DFT results

| Formula | Symmetry | Case | Theory | Remark | Result | experiment |
|---|---|---|---|---|---|---|
| Rh(111) under 3% of biaxial tension | - | - | RPBE | - | E_vac − EF 4.87 eV | - |
| tetragonal VAl3 (vanadium trialuminide) | I4/mmm, tetragonal | (213) surface plane, outer planes as cut: Al/V/Al/Al at depths of 0.0/0.4/0.7/1.1 Å, axes: 3.8 × 3.8 × 8.3 Å | rev-vdW-DF2 | not checked against measurements | E_vac − EF 4.39 eV | - |
| orthorhombic IrSi (iridium monosilicide) | Pnma, orthorhombic | (201) surface plane, outer planes as cut: Si/Ir/IrSi/IrSi at depths of 0.0/0.4/0.6/1.6 Å, axes: 5.6 × 3.3 × 6.3 Å | rev-vdW-DF2 | not checked against measurements | E_vac − EF 4.98 eV | IrSi (Pnma): work function 5.08 eV (photoemission in UHV) |
| Al3Ta | I4/mmm | (110) surface, outer planes as cut: Al2/AlTa/Al2/AlTa at depths of 0.0/1.4/2.7/4.1 Å, axes: 3.8 × 3.8 × 8.6 Å | rev-vdW-DF2 | not checked against measurements | E_vac − EF 4.02 eV | Al3Ta (phase not stated): work function 3 eV (1500 K, approximate) |
| WSi2 | I4/mmm | (101) surface, outer planes as cut: Si/W/Si/Si at depths of 0.0/1.0/2.0/3.0 Å, axes: 3.2 × 3.2 × 7.9 Å | rev-vdW-DF2 | not checked against measurements | E_vac − EF 5.18 eV | WSi2 (I4/mmm): work function 4.7 eV (approximate mid-value of reported values) |
| pristine TiC (100) facet | - | - | r2SCAN on r2SCAN+rVV10 geometries | - | E_vac − EF 4.41 eV | - |
| Ir(111) covered by one pseudomorphic Cu monolayer | - | - | r2SCAN+rVV10 | the added element's arrangement is assumed | E_vac − EF 4.92 eV | - |
| cubic RuAl (ruthenium monoaluminide) | Pm-3m, cubic | crystal surface cut parallel to the (6 -1 1) plane, unreconstructed, vicinal to Al-ended (100), third lowest-energy edge termination in PBEsol at midway chemical potentials, whose least coordinated atom is Al with 7 neighbours, with 1 fewer Al atom per period than the crystal and its terraces would have | r2SCAN+rVV10 on rescaled PBEsol geometries | not checked against measurements; run without spin, though a magnetic state lies lower | E_vac − EF 3.86 eV | - |
| hexagonal Pd2Si (dipalladium silicide) | P-62m, hexagonal | (10-10) surface plane, outer planes as cut: Pd2Si/Pd/Si/Pd at depths of 0.0/1.5/1.9/2.2 Å | RPBE//rev-vdW-DF2 | not checked against measurements | E_vac − EF 4.46 eV | Pd2Si (P-62m): work function 5.1 eV (approximate mid-value of reported values) |
| IrAl | Pm-3m | (111) surface, outer planes as cut: Ir/Al/Ir/Al at depths of 0.0/0.9/1.7/2.6 Å | optB88-vdW//rev-vdW-DF2 | not checked against measurements | E_vac − EF 5.09 eV | - |
| orthorhombic HfSi (hafnium monosilicide) | Pnma, orthorhombic | (101) surface plane, outer planes as cut: Hf/Hf/HfSi/Si at depths of 0.0/0.4/1.5/1.9 Å, axes: 6.9 × 3.8 × 5.2 Å | RPBE//rev-vdW-DF2 | not checked against measurements | E_vac − EF 3.59 eV | - |
| Cu(100) covered by one pseudomorphic Co monolayer | - | - | r2SCAN+rVV10 | the added element's arrangement is assumed | E_vac − EF 4.82 eV | - |
| cubic MgO (magnesium monoxide) | Fm-3m, cubic | (311) surface plane, 16.4 Å slab, relaxed in the 1×1 cell, cut between atomic planes 0.63 Å apart, with O outermost on one side and Mg on the other | DFT-r2SCAN | may depend on the slab's thickness | E_vac − EF (on the side cut with O outermost) 5.62 eV; E_vac − EF (on the side cut with Mg outermost) 3.95 eV | - |
| cubic NiAl (nickel monoaluminide) | Pm-3m, cubic | (210) surface plane, outer planes as cut: Ni/Al/Ni/Al at depths of 0.0/0.6/1.3/1.9 Å | optB88-vdW//rev-vdW-DF2 | not checked against measurements | E_vac − EF 4.78 eV | NiAl (CsCl structure (B2), Pm-3m): work function 4.81 eV ((110) face, photoemission low-energy cutoff) |
| W(110), with half a layer of O in threefold hollows (2×1) | - | - | rev-vdW-DF2 | - | E_vac − EF 5.33 eV | - |
| trigonal Ni-Al compound Ni2Al3 (0001) | P-3m1, trigonal | outer planes as cut: Al/Ni/Al/Al at depths of 0.0/0.7/1.7/3.2 Å, axes: 4.0 × 4.0 × 4.9 Å | optB88-vdW//rev-vdW-DF2 | not checked against measurements | E_vac − EF 4.47 eV | - |